First-principles data

vdW-DF-cx run on rhombohedral Cd3SSe3Zn (space group R3m, no. 160), Vac_Cd× center, cell size N_atoms = 32 (remark: doubtful: the moment doesn't fit the electron count, so bands are partly filled on this k-mesh) finished: total spin moment ms of the cell = 0.872 μB, maximum site-projected spin moment = 0.222 μB
CHGNet 0.3.0 (machine-learned potential) run on monoclinic CoFe4 (space group C2/m, no. 12) finished: mean atomic volume = 11.0 Å3/atom
hybrid DFT (HSE06) run on InGaSe2 (space group R3m), Pb substituting for Ga, 14.3% Pb finished: total spin moment ms of the cell = 1 μB, maximum site-projected spin moment = 0.122 μB
HSEsol run on trigonal AlBN2 (space group P3m1, no. 156) finished: calculated band gap = 5.48 eV
HSE06@PBE run on orthorhombic O4SiSn (space group Cmmm, no. 65), (010) surface plane, film thickness 9.7 Å finished: calculated min. direct gap = 3.131 eV
DFT (PBEsol) run on monoclinic S3Se2Zn5 (space group C2, no. 5) finished: mean atomic volume = 20.4 Å3/atom
DFT (r2SCAN) run on hexagonal BiN2STa (space group P-6m2, no. 187), Pb_Bi center, on 1 of 6 sublattice sites finished: density of states within about 0.4 eV of the Fermi energy = 0.168 states/eV per atom
DFT (r2SCAN) run on MnFe2Ge (space group R-3m), neutral Mn vacancy, 32-atom cell finished: density of states within about 0.4 eV of the Fermi energy = 0.853 states/eV per atom, near-EF spin polarization = -32.98 %, total spin moment ms of the cell = 26.12 μB, maximum site-projected spin moment = 3.272 μB
HSE06@PBE run on Mo3WS8, sheet finished: E_vac − E_CBM = 3.69 eV
HSE06@PBE run on orthorhombic SSeSn (space group Imma, no. 74), (110) surface plane, film thickness 5.4 Å finished: calculated band gap = 1.74 eV [experiment: SSeSn (alloy, P-3m1): band gap 1.59 eV (nanostructure, diffuse reflectance)]
DFT (PBEsol) run on NaCl-type thallium bromide, (110) surface plane, film thickness 4.6 Å finished: surface energy γ = 0.12 J m⁻²
EAM (force field) run on TaW2Mo2 (space group Fmm2) finished: GH = 121.5 GPa, aggregate Young's modulus Y (VRH) = 316.6 GPa